formula & symmetry & case & theory & remark & result & experiment \\
\hline
Ir2P2TeS & No. 4 & - & HSE06 hybrid DFT & - & enthalpy of formation -0.73 eV/atom & - \\
CdP2 & Pna21 & -1% uniaxial strain along [010] & PET-OMat-S+D3(BJ) (machine-learned potential) & - & mean atomic volume 22.9 Å^3/atom & unstrained CdP2 (Pna21): volume 23.07 Å³/atom (diffraction) \\
Mg2ScWSO5 & P1 & - & HSE06 hybrid DFT & - & near-Fermi-level density of states (DOS, window half-width ≈ 0.4 eV) 0.232 states/eV per atom; mixing energy relative to Mg2ScWO6 and Mg2ScWS6 in the R3 structure 61.86 meV/atom & - \\
CsLi2N & No. 1 & - & DFT (PBEsol) & - & mass density 3.269 g/cm³; mean NN distance 2.209 angstrom; cell parameter a 3.826 angstrom; b-axis lattice constant 3.826 angstrom; unit-cell edge length c 5.586 angstrom; mean distance between the Li site and its first-shell neighbors 1.901 angstrom & - \\
TaHfS3Se & No. 156 & - & DFT-LDA & - & near-Fermi-level density of states (DOS, window half-width ≈ 0.2 eV) 0.413 states/eV per atom & - \\
TaW4 & No. 87 & - & r2SCAN meta-GGA & - & mean atomic volume 16.2 Å^3/atom & - \\
CsNaPdH2 & No. 107 & +1.5% biaxial strain in the (001) plane, other dimensions held & r2SCAN+D3(BJ)-ATM & doubtful & average electronic part of the relative permittivity 6.499; zero-frequency electronic refractive index (directional average) 2.549 & - \\
YGa2AlAs4 & I-42m & - & DFT (PBEsol) & - & lowest optical-branch frequency at the BZ center (negative for an imaginary mode) 55.12 cm⁻¹ & - \\
Nb2Co3Ni3 & No. 21 & - & r2SCAN meta-GGA & - & near-Fermi-level density of states (DOS, window half-width ≈ 0.4 eV) 0.656 states/eV per atom; spin polarisation near the Fermi level -37.96 %; highest zone-center phonon frequency of the computed cell 263.9 cm⁻¹; largest on-site spin moment 1.502 μ_B; mixing energy relative to NbCo3 and NbNi3 in the I4/mmm structure 0.033 meV/atom & - \\
Pd2CuSn & No. 139 & - & r2SCAN meta-GGA & without LO-TO splitting & highest optical phonon frequency at Γ 191 cm⁻¹ & - \\
VNbC2 & No. 166 & - & DFT-LDA & - & mean atomic volume 9.8 Å^3/atom & - \\
Bi2Se2Te & No. 71 & - & r2SCAN meta-GGA & - & mass density 6.737 g/cm³; mean NN distance 2.968 angstrom; cell parameter a 4.297 angstrom; b-axis lattice constant 5.845 angstrom; unit-cell edge length c 13.81 angstrom; mean Bi-site bond distance (CN = 6) 3.000 angstrom & Bi2Se2Te (skippenite, R-3m): density 7.94 g/cm³ (calculated from X-ray cell) \\